Computed values

Task: estimate the r2SCAN result for CsKV2N4 (I-4m2).
Answer: mixing energy relative to CsVN2 and KVN2 in the Fd-3m structure -4.191 meV/atom

Task: estimate the HSE12s result for Fe5Co (P2/m) (remark: doubtful: the cell isn't fully relaxed).
Answer: cell volume per atom 13.0 Å³ per atom

Task: estimate the optPBE-vdW result for Al2BAs3 (I-4m2).
Answer: theoretical maximum gap around the Fermi energy 0.933 eV and theoretical energy gap between occupied and unoccupied states 0.933 eV

Task: estimate the LDA result for the (110) facet of Ta3MoSi2 (Fmm2) (thickness t = 6.5 Å).
Answer: work function φ 4.13 eV

Q: What does PBEsol give for I on the Se site (I_Se) (site 1 of 7) in a sheet of In2Ga6Se7S (1 of 14 replaced)?
A: The theoretical maximum gap around the Fermi energy is 1.425 eV and the theoretical energy gap between occupied and unoccupied states is 0.000 eV.

Q: What does r2SCAN give for SnGe13 (P1)?
A: The density of states N(E) averaged over approximately EF ± 0.4 eV is 0.026 states/eV per atom.

Q: What does HSE06 give for Sn substituting for Al (next to 6 Al and 6 Cu) in NiCu2Al2 (R3m) (1 in 14) (remark: doubtful)?
A: The substitution energy E_sub is 1.12 eV.

Q: What does HSE06 give for Tl2CdMnF6 (Fm-3m)?
A: The theoretical maximum gap around the Fermi energy is 3.279 eV, the theoretical energy gap between occupied and unoccupied states is 3.279 eV and the maximum spin magnetic moment on a single atom is 4.628 μ_B.

Task: estimate the HSE06 result for the (11-20) facet of Ni2AuSn2 (P3m1) (thickness t = 6.4 Å) (remark: doubtful: it includes the strain energy of another functional's geometry).
Answer: surface formation energy 1.09 J/m²

Task: estimate the SG4 result for Cu2ZnIn2SeS4 (Cm) (remark: doubtful: it includes the strain energy of another functional's geometry).
Answer: mixing energy relative to Cu2ZnIn2Se5 and Cu2ZnIn2S5 in the Cm structure 5.657 meV/atom

Q: What does rev-vdW-DF2 give for HfZr2S6 (P-31m)?
A: The formation energy from the elements is -1.72 eV/atom.

Q: What does HSE06 give for PbSn2Se2Te (P3m1)?
A: The theoretical maximum gap around the Fermi energy is 0.432 eV and the theoretical energy gap between occupied and unoccupied states is 0.432 eV.

Q: What does PBEsol+DMFT give for Sb on the Se site (Sb_Se) (site 2 of 4) in Mo2CrS2Se4 (P3m1) (1 of 16 replaced) (remark: doubtful: the cells may differ in a second way, such as a distortion that only some of them made, so their differences needn't come from the stated change)?
A: The largest paramagnetic-state d-shell local moment at long times is 1.001 μ_B and the maximum short-time (τ = 0) d-shell moment is 2.244 μ_B.

Q: What does r²SCAN+D4 give for the (110) facet of ordered Mg0.5Zn0.5S (I-42d) (thickness t = 5.9 Å)?
A: The electron affinity is 2.91 eV.

Task: estimate the HISS+SOC result for a (100) slab of LaIrAl3 (~9 Å thick, outermost Al replaced by In) (remark: doubtful).
Answer: density of states N(E) averaged over approximately EF ± 0.2 eV 0.516 states/eV per atom

Task: estimate the HISS result for the (010) facet of InGa4As4Sb (Cm) (thickness t = 6.2 Å).
Answer: theoretical min. direct gap 1.395 eV

Q: What does rev-vdW-DF2 give for a sheet of CdCl2-type CoCl2 (R-3m) (3 layers)?
A: The IP is 6.39 eV.

Q: What does PBEsol give for CeC3O6H3 (R3m)?
A: The density of states N(E) averaged over approximately EF ± 0.4 eV is 0.506 states/eV per atom, the electron spin polarization in an energy window around EF is 93.05 % and the maximum spin magnetic moment on a single atom is 0.925 μ_B.

Q: What does r²SCAN+rVV10 give for Ta2MoN3 (P-6m2) (remark: doubtful: it includes the strain energy of another functional's geometry)?
A: The formation energy from the elements is -1.06 eV/atom.

Task: estimate the HSE06 result for a sheet of Pb5S2I6 (C2/m) (3 layers).
Answer: theoretical band gap Eg 2.52 eV
Experiment gives bulk Pb5S2I6 (C2/m) an optical gap of 2.0 eV (approximate value, reflection spectra).

Task: estimate the r²SCAN+D3(BJ) result for Pd2GeO6 (C2/m).
Answer: cell length a 12.29 Å, lattice constant b 2.971 Å, c-axis length 5.593 Å, mass density 6.254 g cm⁻³, avg. NN distance rNN 1.951 Å and β (conventional cell) 97.15 deg

Task: estimate the SOGGA result for the (010) surface of WP2 (C2/m) (9.4 Å film).
Answer: theoretical band gap Eg 0.00 eV
Experimentally, bulk WP2 (Cmc21) has a band gap of 0 eV (a metal, no gap).

Task: estimate the r2SCAN result for RuCo2NiRh2Al6 (Pmm2).
Answer: theoretical band gap Eg 0.00 eV

Task: estimate the PBEsol result for vanadium on the Zr site in SrLa2ZrO6 (R3) (1 of 4 replaced) (remark: doubtful).
Answer: theoretical maximum gap around the Fermi energy 2.410 eV

Q: What does PBEsol give for the (11-20) facet of KNaGe2As2 (P3m1) (thickness t = 7.6 Å)?
A: The surface formation energy is 0.50 J/m².

Task: estimate the r2SCAN result for a neutral C vacancy defect (Vac_C) in ordered Cs0.5Rb0.5C (Pnma) (cell size N_atoms = 32).
Answer: mean radial displacement of the defect's first coordination shell (positive outward) -0.610 Å and greatest distance moved by any host atom 0.625 Å

Task: estimate the r2SCAN result for FeNiTi2O6 (R3).
Answer: net magnetic moment μ 0.60 μB/atom

Task: estimate the HSE12s result for Zn on the Ga site (Zn_Ga) (12-fold site) in LaRhGa5 (P4/mmm) (1 of 20 replaced).
Answer: density of states N(E) averaged over approximately EF ± 0.4 eV 0.261 states/eV per atom

Q: What does PBEsol give for ZrIrP (Pnma)?
A: The Debye temperature from elastic constants is 428.8 K.

Q: What does rVV10 give for Zn on the Au site (Zn_Au) in AuF2 (Cmce) (1 of 8 replaced)?
A: The substitution energy E_sub is -3.61 eV.

Q: What does PBEsol give for the (11-20) surface of CoAuAgSn2 (P3m1) (6.5 Å film) (remark: doubtful)?
A: The density of states N(E) averaged over approximately EF ± 0.2 eV is 0.557 states/eV per atom, the electron spin polarization in an energy window around EF is -4.02 % and the maximum spin magnetic moment on a single atom is 0.515 μ_B.

Q: What does HSE06 give for the (010) facet of FrLi2As (Pmmn) (thickness t = 7.0 Å)?
A: The electron affinity is 1.86 eV.